When MgCdSe$_2$ (R3m) is calculated with r2SCAN meta-GGA, the computed minimum vertical band gap is 1.895 eV.
When a two-dimensional crystal of 1T'-molybdenum(IV) telluride (1 ML) is calculated with PBE+D2, the E$_{vac}$ − E$_F$ is 4.41 eV. Experiment gives MoTe2 (1T' (monoclinic), P21/m) a work function of 4.5 eV (film, UPS).
When a neutral Cd self-interstitial in inverse spinel dicadmium stannate (Imma) (periodic cell with 28 atoms) is calculated with revPBE, the computed occupied-unoccupied gap is 0.000 eV.
We ran optB86b-vdW on a film with its surfaces parallel to the (001) planes of CuZr$_2$ (t ≈ 11 Å, outermost Zr atoms replaced with Ti) and found that its N(E) within ~0.2 eV of E$_F$ is 1.035 states/eV per atom, its degree of spin polarisation around E$_F$ is 10.94 % and its highest spin moment of any atom is 1.048 μB.
We ran HSE06 hybrid DFT on the (110) facet of gallium monoarsenide (thickness t = 10.1 Å) and found that its ionisation energy is 5.32 eV. In experiments on the (110) surface of GaAs (F-43m), the ionisation energy is 5.47 eV ((110) face).
When a two-dimensional crystal of MoVTe$_4$ (Pmma) (1 ML) is calculated with rev-vdW-DF2, the heat of formation is -0.16 eV per atom.
We ran DFT (PBE) on substitutional Ba on the Cs site in CsMn$_2$P$_2$ (I4/mmm) (1/5 substitution) and found that its N(E) within ~0.4 eV of E$_F$ is 0.663 states/eV per atom, its degree of spin polarisation around E$_F$ is -57.43 %, its net magnetic moment of the simulation cell (spin only) is 17.28 μB and its highest spin moment of any atom is 1.861 μB.
When a neutral Hg vacancy (site 4 of 4) in Hg2ZnTe3 (P1) (24-atom cell) is calculated with r2SCAN meta-GGA, the computed maximum gap around the Fermi energy is 0.489 eV and the computed occupied-unoccupied gap is 0.000 eV.
When the (100) facet of BAl$_2$P$_2$As (Imm2) (thickness t = 7.3 Å) is calculated with CHGNet 0.3.0 (machine-learned potential), the surface energy is 0.38 J/m2.
We ran DFT (PBE) on the (100) facet of SrCu$_2$Sb$_2$ (P4/nmm) (thickness t = 9.2 Å) and found that its N(E) within ~0.2 eV of E$_F$ is 0.407 states/eV per atom.
We ran DFT (PBE) on the (11$\bar{2}$0) facet of MgLa$_2$TiO$_6$ (R$\bar{3}$) (thickness t = 11.1 Å) and found that its ionisation energy is 6.00 eV.
We ran DFT (PBEsol) on Ca$_2$Al$_3$As$_3$ (P4mm) and found that its N(E) within ~0.4 eV of E$_F$ is 0.269 states/eV per atom.
We ran rev-vdW-DF2 on a sheet of CdCl2 (R-3m) (1 layer) and found that its cleavage energy is 0.19 J/m2.
We ran DFT (PBE) on a two-dimensional crystal of Sn$_4$SeS$_3$Te$_4$ and found that its N(E) within ~0.4 eV of E$_F$ is 0.251 states/eV per atom and its mixing energy relative to isostructural SnSeTe and SnSTe sheets is 1.800 meV/atom.
When Y$_7$ScIn$_4$N$_{12}$ (I4/mmm) is calculated with r²SCAN+rVV10, the directionally averaged hole effective mass (harmonic mean) is 0.361 m0 and the alloy formation enthalpy from the P4/mmm parent compounds Sc$_2$InN$_3$ and Y$_2$InN$_3$ is 16.30 meV/atom.
When InAlO$_3$ (R3c) is calculated with DFT (PBE), the elastic stiffness constant C$_{44}$ is 83.52 GPa, the highest Γ-point phonon frequency of the simulation cell is 655.9 cm^-1, the ν$_H$ is 0.264, the speed of sound (longitudinal, polycrystalline) is 7.005 km/s, the speed of sound (shear waves, polycrystal) is 3.966 km/s and the elastic Debye temperature θ$_D$ is 598.9 K.
When a two-dimensional crystal of WMoO$_6$ (Pmn2$_1$) (1 ML) is calculated with rev-vdW-DF2 (remark: doubtful), the electron affinity χ is 7.84 eV.
When Pd12ZrGe2Si3 (P-6) is calculated with r²SCAN+rVV10, the N(E) within ~0.4 eV of E$_F$ is 0.219 states/eV per atom.
When substitutional Ta on the Pb site (site 2 of 2) in LiBiPb$_2$O$_6$ (R3) (1/6 substitution) is calculated with rSCAN (remark: doubtful: it includes the strain energy of another functional's geometry), the substitution energy is -6.91 eV.
When the (0001) facet of rh-diindium trioxide (thickness t = 9.7 Å) is calculated with DFT-LDA, the electron affinity χ is 5.65 eV. Experimentally, In2O3 (Ia-3) has an electron affinity of 4.5 eV.
We ran DFT (PBE) on the (100) surface of In2AlN3 (Cmc21) (5.1 Å film) and found that its surface energy is 1.50 J/m2.
We ran PET-MAD-S 1.6+D3(BJ) (machine-learned potential) on InScNP (R3m) and found that its volume per atom is 19.4 Å³ per atom.
When the (110) facet of Ta$_2$ReRu (Fm$\bar{3}$m) (thickness t = 4.5 Å) is calculated with DFT (PBEsol), the E$_{vac}$ − E$_F$ is 4.49 eV.
When SrZn$_3$Cu$_2$ (P6/mmm) is calculated with PW91 (remark: doubtful: it includes the strain energy of another functional's geometry), the alloy formation enthalpy from the P6/mmm parent compounds SrCu$_5$ and SrZn$_5$ is -29.54 meV/atom.
When the (001) facet of C49 titanium disilicide (Cmcm) (thickness t = 5.4 Å) is calculated with DFT (PBE), the E$_{vac}$ − E$_F$ is 4.42 eV. When TiSi2 (Fddd) is measured, the work function is 4 eV (approximate mid-value of reported values).
We ran DFT-LDA on Au4CuAgSn6 (P3m1) and found that its N(E) within ~0.4 eV of E$_F$ is 0.350 states/eV per atom.
When Pd$_3$Ag (I4/mmm) is calculated with DFT-LDA, the N(E) within ~0.2 eV of E$_F$ is 1.294 states/eV per atom and the avg. Fermi velocity v$_F$ is 2.545 10⁵ m/s.
When ThIr$_3$B$_2$ (P6/mmm) is calculated with r2SCAN meta-GGA, the a-axis lattice constant is 5.465 Å and the c-axis length is 3.232 Å. Measurements on ThIr3B2 (P6/mmm) find a = 5.449, c = 3.23 Å (diffraction).
When substitutional Ta on the Sn site in Ba$_2$SnTiO$_6$ (Fm$\bar{3}$m) (1/4 substitution) is calculated with r²SCAN+rVV10 (remark: doubtful), the net magnetic moment of the simulation cell (spin only) is 0.333 μB and the highest spin moment of any atom is 0.092 μB.
We ran r2SCAN meta-GGA on the (010) facet of tin(IV) oxide (Pbca) (thickness t = 9.7 Å) (remark: doubtful: it includes the strain energy of another functional's geometry) and found that its surface energy is 1.55 J/m2.
We ran HSE06@PBE on the (001) facet of Ba$_2$HfO$_4$ (I4/mmm) (thickness t = 20.4 Å) and found that its ionisation energy is 4.90 eV.
When Cd substituting for Al (site 1 of 4) in GaAl4As5 (Cm) (8.33% Cd) is calculated with DFT (PBEsol), the computed maximum gap around the Fermi energy is 1.283 eV and the computed occupied-unoccupied gap is 0.000 eV.